Computed values

DFT (PBEsol) gives a (100)-oriented TiTa2Nb2N5 surface (space group C2/m) (10.4 Å film) an electronic DOS in a window of about ±0.2 eV centered on the Fermi energy of 0.430 states/eV per atom.
rev-vdW-DF2 predicts that a sheet of 3R-NbS2 (space group R3m) (1 layer) has an electronic DOS in a window of about ±0.2 eV centered on the Fermi energy of 0.861 states/eV per atom.
Experiment gives ZnO (wurtzite, P63mc) an electron affinity of 4.57 eV (298 K). DFT-LDA gives a (110)-oriented zinc-blende ZnO surface (4.9 Å film) an EA of 4.82 eV.
vdW-DF2 gives the (010) surface of WMo2 (space group C2/m) (4.4 Å film) (remark: doubtful: it includes the strain energy of another functional's geometry) a surface formation energy of 2.50 J m-2.
DFT (PBE) gives a (001)-oriented β-MoB surface (space group Cmcm) (9.2 Å film) a work function φ of 4.33 eV.
DFT (PBE) predicts that Ba3Sr3Pb2O2 (space group P-4m2) has a mean atomic volume of 31.4 Å³ per atom.
DFT (PBE) predicts that Al substituting for Si in Mg2SnSiN4 (space group I-4) (1 in 4) has a lattice parameter a of 4.747 Å, a cell length c of 8.984 Å, a mean dopant–neighbour distance over the 4 closest atoms of 1.893 Å and a volumetric strain based on volume per atom of 1.437 %.
DFT (PBE) predicts that a (001) surface slab of CrP (about 9 Å thick, with As for the outermost P) (remark: doubtful) has an average distance from each atom to its closest neighbor of 2.334 Å, a distance between the outermost atomic planes of 8.756 Å and a distance from a substituted site to the nearest host atom in the film of 2.479 Å.
DFT (PBEsol) gives a neutral Sc-on-Hf antisite in ScHf2C3 (space group P-3m1) (24-atom cell) an electronic DOS in a window of about ±0.4 eV centered on the Fermi energy of 0.365 states/eV per atom.
DFT (PBE) predicts that Li2Al2SeS3 (space group Pm) has a density of 2.366 g/cc, an average distance from each atom to its closest neighbor of 2.266 Å, a lattice parameter a of 6.684 Å, a lattice parameter b of 3.862 Å, a cell length c of 6.971 Å and a conventional unit cell angle β of 108.6 degrees.
DFT (PBEsol) predicts that a freestanding sheet of ordered Sn0.5Ge0.5Se2 has an ionization potential of 5.73 eV.
SevenNet-l3i5 (machine-learned potential) gives a B_{Si} center in Ti2Pt2GeSi (space group R3m) (1 in 4) a substitution energy E_sub of 2.41 eV.
HSE06 hybrid DFT gives a freestanding sheet of MnPS3 (remark: not the ground state) a maximum local spin moment of 4.446 μ_B.
DFT (PBEsol) predicts that a (10-10)-oriented wurtzite GaAs surface (3.5 Å film) has an average distance from each atom to its closest neighbor of 2.424 Å, a height difference between the highest and lowest nuclei in the film of 1.838 Å and a minimum interatomic distance of 2.424 Å.
When CdTe (F-43m) is measured, the volume is 34.01 Å³/atom (diffraction). PET-MAD-S 1.6+D3(BJ) (machine-learned potential) predicts that hexagonal CdTe has a mean atomic volume of 34.6 Å³ per atom.
DFT (PBEsol) gives a (001)-oriented Mn2Co surface (space group Fmmm) (12.0 Å film) an average distance from each atom to its closest neighbor of 2.386 Å, a height difference between the highest and lowest nuclei in the film of 9.999 Å and a minimum interatomic distance of 2.378 Å.